DFT results

crystal, space group, system, experimental value, method, remark, result
SiGe, Imm2, -2.4% biaxial strain in the (001) plane, "Si0.5Ge0.5 (diamond-type random alloy, Fd-3m): highest zone-centre phonon 490 cm⁻¹ (film, 300 K, Raman scattering)", Tersoff (force field), without LO-TO splitting, highest-frequency Γ mode without LO–TO splitting 527 1/cm
cubic Laves phase SrPd2, "Fd-3m, #227", -, volume 19.77 Å³/atom (diffraction), revTPSS, -, volume per atom 19.9 Å³/atom